First-principles data

[HSE06] trigonal SrZn2Sb2 [P-3m1, trigonal]: calculated least direct gap = 0.38 eV [experimental value: band gap 0.27 eV (polycrystal, thermal gap from the Seebeck maximum)]